DFT results

## V3Ni10Al(111) surface (C2/m)
r2SCAN meta-GGA results
γ_surf: 2.43 J/m²

## AlGeSe (R-3m)
the study of doping limits (r²SCAN+rVV10, against HSE06's band edges) results
p-type dopability limit above the valence band edge: -0.87 eV

## Ba5Ru2O9(O2) (C2/c)
r²SCAN+rVV10 results
shear modulus: 46 GPa
Young's modulus of elasticity: 118 GPa

## Lu6Y6Ni2CuGa3Ge6(001) surface (P2_1/m)
RPBE results
RPBE adsorption energy of N: -0.95 eV

## BaScN3 (Cmme), (011) surface
r²SCAN+rVV10 results
remark: perhaps lowered by a distortion
γ_surf: 0.80 J/m²

## K3Bi2(PO4)3 (C2/c)
r2SCAN meta-GGA results
shear modulus: 34 GPa
Young's modulus of elasticity: 84 GPa

## MnN (P4/mmm)
r2SCAN meta-GGA results
bulk modulus: 187 GPa
expt.: MnN (I4/mmm): bulk modulus 173 GPa (powder, X-ray diffraction in a diamond anvil cell)

## CdSnSbP (Cc)
r²SCAN+rVV10 results
mean atomic volume: 29.4 A^3/atom

## Ba3Sr3Ga2N6 (P-6)
r2SCAN meta-GGA results
total magnetic moment per atom: 0.00 μB per atom

## Mg2AuScO4 (P-3m1)
the study of doping limits (r²SCAN, against HSE06's band edges) results
p-type dopability limit above the valence band edge: -0.69 eV
E_C − E_F at the n-type doping limit: 2.47 eV

## LiSnP (P63mc)
r²SCAN+rVV10 results
exfoliation energy: 37.8 meV/Å^2

## monoclinic TiO, no spin
r²SCAN+U results
calculated E_gap: 0.00 eV